cubic LaFeO$_{3}$ was studied in PBEsol, where its density of states within about 0.2 eV of the Fermi level equals 0.479 states/eV per atom, its spin polarisation near the Fermi level equals -55.62 % and its largest spin moment on one atom equals 2.567 μB. As measured, LaFeO3 (Pnma) has an ordered moment of 4.65 μB (for Fe, 43 K, neutron powder diffraction).
PtNi (R-3m) (on the lattice of PtCu) was studied in SCAN, where its density of states within about 0.2 eV of the Fermi level equals 0.371 states/eV per atom, its mean Fermi velocity equals 7.805 10⁵ m/s, its spin polarisation near the Fermi level equals -7.26 % and its largest spin moment on one atom equals 1.086 μB. In experiments on unstrained Ni0.5Pt0.5 (alloy, Fm-3m), the ordered moment is 0.28 μB (for Ni, magnetic diffuse neutron scattering).
Sc$_{3}$CoBC$_{3}$ (Cm) (uniaxial strain ε = +1.5% along [100]) was studied in PBEsol, where its density of states within about 0.2 eV of the Fermi level equals 0.419 states/eV per atom.
Within PBEsol, WRuN (P4/nmm) (+2.4% uniaxial strain along [100], other dimensions held) is found to have a density of states within about 0.2 eV of the Fermi level of 0.712 states/eV per atom, an energy relative to the unstrained cell of 12.66 meV/atom and a uniaxial stress, positive in tension of 14.33 GPa.
Within r2SCAN, Sn$_{4}$CGe$_{3}$ (Amm2) is found to have a density of states within about 0.2 eV of the Fermi level of 0.143 states/eV per atom.
cubic ReO3 (Pm-3m) (+1% biaxial strain in the (110) plane) was studied in TPSS (remark: doubtful), where its density of states within about 0.2 eV of the Fermi level equals 0.230 states/eV per atom.
Hf5Nb3 (Pm) was studied in r2SCAN, where its density of states within about 0.2 eV of the Fermi level equals 1.026 states/eV per atom.
Within rev-vdW-DF2, InB3N4 (P-6m2) is found to have a density of states within about 0.2 eV of the Fermi level of 0.081 states/eV per atom.
InPbSe$_{2}$ (P4/mmm) was studied in r2SCAN, where its density of states within about 0.2 eV of the Fermi level equals 0.298 states/eV per atom and its mean Fermi velocity equals 6.323 10⁵ m/s.
Within revPBE, RuCoB (Fmmm) is found to have a density of states within about 0.2 eV of the Fermi level of 0.931 states/eV per atom, a spin polarisation near the Fermi level of -25.59 % and a largest spin moment on one atom of 1.305 μB.
PdCuAl$_{4}$ (P4/mmm) was studied in LDA, where its density of states within about 0.2 eV of the Fermi level equals 0.347 states/eV per atom.
Within r2SCAN, NiH (Fm$\bar{3}$m) (remark: doubtful) is found to have a density of states within about 0.2 eV of the Fermi level of 0.378 states/eV per atom.
Within LDA (VWN), V$_{2}$SSe$_{2}$ (P$\bar{3}$m1) (under 4 GPa) is found to have a density of states within about 0.2 eV of the Fermi level of 0.702 states/eV per atom and a largest spin moment on one atom of 0.000 μB.
Within SCAN, PdNi (P$\bar{6}$m2) is found to have a density of states within about 0.2 eV of the Fermi level of 1.111 states/eV per atom, a mean Fermi velocity of 2.819 10⁵ m/s, a spin polarisation near the Fermi level of -76.25 % and a largest spin moment on one atom of 0.994 μB.
Within LDA+SOC, tetragonal WSi2 (I4/mmm) (-2.25% biaxial strain in the (100) plane, other dimensions held) is found to have a density of states within about 0.2 eV of the Fermi level of 0.087 states/eV per atom.
Within SCAN, Ta$_{4}$PBr (P4mm) is found to have a density of states within about 0.2 eV of the Fermi level of 0.617 states/eV per atom.